K2ZnS2 in Ibam by r2SCAN -> single-particle level of the hole polaron measured from the VBM 1.04 eV, self-trapped hole (STH) binding energy 0.28 eV
Hg3S2Se in Cc, #9, Be in an interstitial position (Be_{i}) by the study of a defect (r²SCAN+rVV10, against HSE06's band edges) -> ΔHf of the defect at EF = E_VBM + Eg/2 in its most favorable growth limit 0.38 eV, formation energy of the interstitial with the Fermi level at midgap, referenced to the pure element -1.62 eV
AlCuGeSe4 in I-4, #82, neutral Se vacancy (V_{Se}) by r2SCAN -> total magnetic moment change ΔM upon vacancy formation 0.00 Bohr magnetons
GeTh2 in I4/mcm, #140 by r²SCAN+rVV10 -> B0 85 GPa
(021) BiLaSn surface in Cmcm, #63 by r2SCAN (remark: on (021), next to La and Sn) -> r2SCAN activation energy for H2 dissociation from the gas phase 0.304 eV, dissociation barrier of adsorbed H2 (r2SCAN) 0.46 eV, energy of the H2 dissociation transition state with the r2SCAN functional 0.30 eV, DFT-r2SCAN energy of side-by-side H2 dissociation products -0.19 eV
Ru2IrB2 in P4/mbm by r2SCAN -> net spin moment 0.00 μB/atom
Se4VW in P-6m2, #187 by r2SCAN -> B0 34 GPa
LaHfN2 in R-3m, (10-17) surface by r2SCAN -> surface energy σ 1.34 J/m2
InAlN2 in Pmc21, interstitial Mg by the study of a defect (r²SCAN, against HSE06's band edges) -> ΔHf of the defect at EF = E_VBM + Eg/2 in its most favorable growth limit 2.07 eV, formation energy of the interstitial with the Fermi level at midgap, referenced to the pure element 0.67 eV
LaYO2(O2) in Cm, Ca on Y's site by the study of a defect (r²SCAN, against HSE06's band edges, with one trapped carrier's self-interaction removed) -> ΔHf of the defect at EF = E_VBM + Eg/2 in its most favorable growth limit -1.02 eV
Y3Zr2N4 in C2/m by r2SCAN -> calculated density 6.09 g/cm^3, energy relative to competing phases 42 meV atom⁻¹, cohesive energy 6.50 eV atom⁻¹, electronic DOS g(EF) 0.29 per eV per atom
Si3Ti2Zr3 in P63/mcm, #193, wavelength: 633, thickness: 10 by r²SCAN, for the best-conducting or the mean polarisation (remark: above a zero of ε1 at 0.53 eV that is too damped to count) -> lowest plasmon energy (best-conducting or mean polarization) 17.56 eV
C2InNb4 in Cmcm, #63 by r2SCAN -> shear modulus G 88 GPa, Young's modulus 232 GPa
GaAlN2 in P3m1 by HSE06+D3 -> formation energy from the elements -1.12 eV atom⁻¹
Cu6S8Se4Sn3Zn3 in Cm, #8, Li in an interstitial position (Li_{i}) by a hydrogen-like model (on r²SCAN's band mass) (remark: a hydrogen-like estimate) -> donor depth below Ec 0.01 eV, ionization energy of the deepest defect level, measured from the nearer band edge 0.01 eV
InO9V3 in C2/c, #15 by HSE06 -> volume 17.0 Å³/atom
Ti3Re2Tl in P4/mmm by r2SCAN -> net spin moment 0.00 μB/atom
As4Ba3H2O14 in C2/c, #15 by r2SCAN -> calculated density 4.48 g/cm^3, energy relative to competing phases 9 meV atom⁻¹, cohesive energy 4.67 eV atom⁻¹
tetragonal BaMoO4 by derived from HSE06, and from the study of self-trapping (r²SCAN, with the carrier's self-interaction removed), with any spin-orbit correction -> computed band gap (including any spin-orbit correction) minus the self-trapped electron level depth 3.77 eV
β′-As2Te3 by r²SCAN+rVV10 -> B0 25 GPa [expt.: As2Te3 (C2/m): bulk modulus = 24 GPa (powder, high-pressure X-ray diffraction)]
Hf2N4Zr3 in P-3m1, #164, neutral N vacancy (V_{N}) by r2SCAN -> total magnetic moment change ΔM upon vacancy formation 0.00 Bohr magnetons
B5CdK3O10 in P21/c, #14 by HSE06 -> computed bandgap energy 5.67 eV
Ti3Sn2O10 in Cmm2 by HSE06 -> computed bandgap energy 3.40 eV
Cr8Hf7ZrF48 in I4/mmm by r²SCAN+U -> calculated density 4.00 g/cm^3, energy relative to competing phases 34 meV atom⁻¹